Simulation summary

Formula  Symmetry  Case  measured  Method  Remark  Result
Al2Cl2I3Br  No. 1  -  -  HSE06+D3(BJ)  -  harmonic mean of the directional hole effective masses 1.401 mₑ; Hill-averaged shear modulus GH 10.31 GPa; Hill Young's modulus EH 26.32 GPa; highest Gamma-point phonon wavenumber of the calculated cell 380.8 cm^-1; ΔE_mix vs. P1 AlClBr2 and P1 AlClI2 9.864 meV/atom; VRH Poisson's ratio 0.276
Ba2HgO3  No. 166  -  -  PBEsol  doubtful: two programs disagree under PBEsol  me* 0.73 mₑ
Rb2SrCaAs2  No. 115  -  -  PBEsol  doubtful  average ε∞ 6.082; direction-averaged n(0) 2.466
K2H2S  C2/c  -  -  SCAN+rVV10  -  me* 0.73 mₑ
MgBi2HfO6  No. 146  -  -  DD-RSH-CAM  -  calculated min. direct gap 5.384 eV
Hg5Zn2S7  I-4m2  -  -  PBEsol  -  lowest zone-center optical phonon frequency (negative if imaginary) 20.42 cm^-1; κl,avg (300 K) 1.472 W m⁻¹ K⁻¹; κph(300 K) perpendicular to the c axis 1.750 W m⁻¹ K⁻¹; mean phonon thermal conductivity κph at 300 K, excluding phonon-isotope scattering 1.487 W m⁻¹ K⁻¹
double perovskite Ba2CdWO6  Fm-3m  -  highest zone-centre phonon 845 cm⁻¹ (powder, Raman)  BEEF-vdW  without LO-TO splitting  highest phonon wavenumber at q = 0 (without LO–TO splitting) 801 cm^-1
Pb5Se4Te  R-3m  +1% biaxial strain in the (0001) plane  -  HISS+SOC  -  calculated bandgap 0.17 eV